DFT results

formula; space group; case; measured; functional; remark; result
(100)-oriented Y2Ni2Al surface; Immm; slab thickness = 8.3 Å; -; AM05; -; work function 3.12 eV
TiTaCN; R3m; vanadium dopant on a Ti site, substituted fraction x = 1/13; -; r2SCAN meta-GGA; -; density of states within about 0.4 eV of the Fermi level 0.322 states/eV per atom
(100)-oriented AgLiS surface; Cmcm; slab thickness = 6.8 Å; -; HSE06@PBE; -; ionization potential 5.68 eV
Sn2BiSb3Te8; Pm; -; -; MACE-MPA-0 (machine-learned potential); -; elastic Debye temperature 122.3 K
(100)-oriented Ni2Cu5 surface; C2/m; slab thickness = 8.2 Å; -; MEAM (force field); -; surface energy 1.42 J/m2
TiGeO4; P63mc; -; -; WC; -; computed band gap 4.29 eV
In2GaP2Sb; P3m1; (11-20) surface, 4.3 Å film; -; r2SCAN meta-GGA; -; electron affinity 3.64 eV
Al6As4SbP; C222; -; -; DFT (PBEsol); doubtful; "mean electronic relative permittivity 9.919; long-wavelength refractive index (mean over directions) 3.149"
FeCu3; P4/mmm; -; -; DFT (PBE); -; volume 12.0 Å³/atom
orthorhombic indium monosulfide; Pnnm; -; volume = 23.29 Å³/atom (diffraction); PBEsol+D3; -; volume 22.5 Å³/atom
(010)-oriented LiCaN surface; Pnma; slab thickness = 7.3 Å; -; HSE06@PBE; -; computed band gap 1.66 eV
(110)-oriented zinc blende tin carbide surface; F-43m; H-terminated 3.6 Å slab; -; DFT (PBE); -; ionization potential 4.91 eV
BiSeCl (bismuth selenochloride); Pnma; (010)-oriented surface, slab thickness = 4.2 Å; -; DFT (PBE); -; surface energy 0.18 J/m2
Ti4AlC2As; P-6m2; -; -; r2SCAN meta-GGA; -; "lattice constant a 3.124 Å; lattice constant c 12.90 Å"
H4Pb2CuO4Cl2; P4mm; neutral point defect V_O, 26-atom supercell; -; DFT (PBEsol); doubtful; "computed widest gap near the Fermi level 1.054 eV; computed gap between filled and empty levels 0.224 eV"
PdNi5; -; thin (100)-oriented layer, around 8 Å thick, {110} surface in the parent cubic setting; -; DFT (PBE); -; "density of states within about 0.2 eV of the Fermi level 1.670 states/eV per atom; spin polarisation near the Fermi level -83.02 %; largest spin moment on one atom 0.807 μB"
LiBaPdH3; P6_3/mmc; -; -; DFT (PBE); -; "hole mass (harmonic mean over directions) 0.475 m_e; shear modulus (Hill average) 16.63 GPa; Young's modulus (Hill average) 43.66 GPa; elastic constant C11 72.43 GPa; elastic constant C12 36.23 GPa; elastic constant C13 7.77 GPa"
ordered Mg0.5Zn0.5O; P3m1; neutral point defect Cu_i, supercell size: 36 atoms, reference: pure elements; -; DFT (PBE); -; formation energy 3.88 eV
Fe; Fm-3m; (111) surface, 11.8 Å film; Fe (Im-3m): work function = 4.3 eV (single crystal, (111) face); DFT (PBE); doubtful; work function 5.13 eV
ZrMo2; I4_1/amd; point defect Nb_Zr, -0.8% (001) epitaxial strain, dopant fraction 1/8; -; rev-vdW-DF2; doubtful: it includes the strain energy of another functional's geometry; substitution energy 0.64 eV
WSiC2; P3m1; neutral point defect V_Si (site 1 of 2), supercell size: 32 atoms, reference: pure elements; -; SevenNet-l3i5 (machine-learned potential); -; formation energy 5.60 eV
Cs2SnPbCl3Br3; Pm; -; -; PW91; -; "hole mass (harmonic mean over directions) 0.209 m_e; energy of mixing from Cs2Pb2Cl3Br3 and Cs2Sn2Cl3Br3 in the Amm2 structure 0.617 meV/atom"
Hf4Zr2C3N3; Cm; -; -; r2SCAN meta-GGA; -; density of states within about 0.4 eV of the Fermi level 0.215 states/eV per atom
Mn3Ge; Pm-3m; -; -; PET-OMat-S (machine-learned potential); -; volume 12.2 Å³/atom
(0001)-oriented A-type lutetia surface; -; slab thickness = 11.4 Å; -; SevenNet-l3i5 (machine-learned potential); -; surface energy 0.76 J/m2
Hf4C3N; Cmmm; -; -; DFT (PBEsol); -; density of states within about 0.4 eV of the Fermi level 0.178 states/eV per atom
(10-10)-oriented Pb6S5Se surface; P-3m1; slab thickness = 3.7 Å; -; DFT (PBEsol); -; electron affinity 3.68 eV
Sr3P4; Cc; point defect S_P (8-fold site), substituted fraction x = 1/16; -; r2SCAN+D3(BJ); -; "net spin moment of the cell 1 μB; largest spin moment on one atom 0.184 μB"
SnSi2Ge3; I-4m2; (100) surface, 4.1 Å film, hydrogen-capped; -; DFT (PBEsol); -; electron affinity 3.29 eV
WMo; -; (001) film, about 9 Å thick ({110} on the underlying cubic axes); -; r2SCAN meta-GGA; -; work function 4.74 eV
(10-10)-oriented Sc2AlN3 surface; P-3m1; slab thickness = 5.4 Å; -; DFT (PBE); -; surface energy 2.44 J/m2
(11-20)-oriented ordered HgS0.5Te0.5 surface; R3m; slab thickness = 6.6 Å; -; DFT (PBEsol); -; computed smallest direct gap 0.738 eV